* RuBiO₃ (R3c, no. 161): GGA-PBE shear modulus (Hill average) 53.72 GPa, Young's modulus (Hill average) 143.4 GPa, elastic constant C11 268.6 GPa, elastic constant C12 186.2 GPa, elastic constant C13 98.77 GPa, elastic constant C33 138.1 GPa
* CoIrPdNi5Si8 (Pm): MACE-MPA-0 (machine-learned potential) shear modulus (Hill average) 71.84 GPa, Young's modulus (Hill average) 188.1 GPa, highest zone-centre vibration of the computed cell 392.0 cm⁻¹, energy of mixing from CoPd2Ni5Si8 and CoIr2Ni5Si8 in the Pm structure -3.580 meV/atom, Poisson's ratio (Hill average) 0.309, longitudinal speed of sound in a polycrystal 6.022 km/s
* Cu₂O (Pn-3m, no. 224): r²SCAN shear modulus (Hill average) 7.36 GPa, Young's modulus (Hill average) 21.67 GPa, elastic constant C11 138.9 GPa, elastic constant C12 121.3 GPa, elastic constant C44 6.51 GPa, Poisson's ratio (Hill average) 0.472; vs observed: shear modulus 10.3 GPa (single crystal, ultrasonic), Young's modulus 30.12 GPa (cuprite, 293 K), C11 116.5 GPa (pulse-echo), C12 105 GPa, C44 12.1 GPa (pulse-echo), Poisson's ratio 0.454 (single crystal, ultrasonic)
* ordered Zn₀.₇₅Cd₀.₂₅O (P-43m, no. 215): MACE-MPA-0 (machine-learned potential) shear modulus (Hill average) 32.87 GPa, Young's modulus (Hill average) 90.10 GPa, highest zone-centre vibration of the computed cell 488.6 cm⁻¹, energy of mixing from CdO and ZnO in the F-43m structure 18.34 meV/atom, Poisson's ratio (Hill average) 0.370, longitudinal speed of sound in a polycrystal 5.270 km/s
* ordered Cs₂Te₂.₅Se₀.₅ (Cm, no. 8): MACE-MPA-0 (machine-learned potential) (remark: doubtful: it relaxed to a cell whose proportions differ from the given one's by over 8%) shear modulus (Hill average) 5.02 GPa, Young's modulus (Hill average) 12.82 GPa, highest zone-centre vibration of the computed cell 198.7 cm⁻¹, energy of mixing from Cs2Te3 and Cs2Se3 in the Cc structure 12.32 meV/atom, Poisson's ratio (Hill average) 0.277, longitudinal speed of sound in a polycrystal 1.951 km/s
* ordered Sn₀.₃₇₅Si₀.₆₂₅ (P-43m, no. 215): GFN1-xTB (tight binding) shear modulus (Hill average) 25.41 GPa, Young's modulus (Hill average) 68.27 GPa, highest zone-centre vibration of the computed cell 436.2 cm⁻¹, energy of mixing from Si and Sn in the Fd-3m structure 145.1 meV/atom, Poisson's ratio (Hill average) 0.343, Vickers hardness (empirical estimate) 3.837 GPa
* TaNbP2 (Pc): GGA-PBEsol (remark: doubtful) shear modulus (Hill average) 117.3 GPa, Young's modulus (Hill average) 296.8 GPa, Poisson's ratio (Hill average) 0.265, longitudinal speed of sound in a polycrystal 6.387 km/s, transverse speed of sound in a polycrystal 3.612 km/s, elastic Debye temperature 479.6 K
* Sc₃HfN₄ (Pm-3m, no. 221): r²SCAN shear modulus (Hill average) 185.2 GPa, Young's modulus (Hill average) 439.8 GPa, highest zone-centre vibration of the computed cell 549.1 cm⁻¹, energy of mixing from HfN and ScN in the Fm-3m structure -75.13 meV/atom, Poisson's ratio (Hill average) 0.187, longitudinal speed of sound in a polycrystal 8.446 km/s
* IrWO₄ (Cmmm, no. 65): MACE-MPA-0 (machine-learned potential) (remark: doubtful: it relaxed to a cell whose proportions differ from the given one's by over 8%) shear modulus (Hill average) 84.31 GPa, Young's modulus (Hill average) 225.8 GPa
* Pd₂CuRh₃ (P-62m, no. 189): PET-OMat-S (machine-learned potential) shear modulus (Hill average) 62.07 GPa, Young's modulus (Hill average) 168.5 GPa, highest zone-centre vibration of the computed cell 219.4 cm⁻¹, energy of mixing from RhCu and RhPd in the P-6m2 structure -12.49 meV/atom
* Al₃CuNiIr (P4mm, no. 99): SevenNet-0 (machine-learned potential) (remark: doubtful: it relaxed to a cell whose proportions differ from the given one's by over 8%) shear modulus (Hill average) 23.59 GPa, Young's modulus (Hill average) 67.19 GPa, elastic constant C11 159.6 GPa, elastic constant C12 143.8 GPa, elastic constant C13 136.6 GPa, elastic constant C33 175.2 GPa
* ordered Sn₀.₁₂₅Si₀.₈₇₅C (Cm, no. 8): GFN1-xTB (tight binding) shear modulus (Hill average) 125.2 GPa, Young's modulus (Hill average) 310.2 GPa, Poisson's ratio (Hill average) 0.239, Vickers hardness (empirical estimate) 18.90 GPa
* Co2Ni3 (Immm): MEAM (force field) shear modulus (Hill average) 88.84 GPa, Young's modulus (Hill average) 232.3 GPa, Poisson's ratio (Hill average) 0.307, longitudinal speed of sound in a polycrystal 5.996 km/s, transverse speed of sound in a polycrystal 3.163 km/s, elastic Debye temperature 473.5 K; vs observed: Co0.4Ni0.6 (alloy, Fm-3m): Young's modulus 199.07 GPa (film, electrodeposited)
* Ge7SnSi2 (Imm2): GFN1-xTB (tight binding) shear modulus (Hill average) 34.23 GPa, Young's modulus (Hill average) 88.55 GPa, highest zone-centre vibration of the computed cell 328.3 cm⁻¹, energy of mixing from Ge7Si3 and Ge7Sn3 in the Cm structure 11.75 meV/atom, Poisson's ratio (Hill average) 0.294, Vickers hardness (empirical estimate) 5.168 GPa
* Th4As3P (Im-3m): PET-MAD-S 1.6 (machine-learned potential) shear modulus (Hill average) 13.40 GPa, Young's modulus (Hill average) 38.20 GPa, highest zone-centre vibration of the computed cell 186.9 cm⁻¹, Poisson's ratio (Hill average) 0.425, longitudinal speed of sound in a polycrystal 3.154 km/s, transverse speed of sound in a polycrystal 1.136 km/s
* GaInNSb (R3m, no. 160): MACE-MPA-0 (machine-learned potential) shear modulus (Hill average) 20.58 GPa, Young's modulus (Hill average) 54.89 GPa, elastic constant C11 79.56 GPa, elastic constant C12 39.20 GPa, elastic constant C13 39.68 GPa, elastic constant C33 103.0 GPa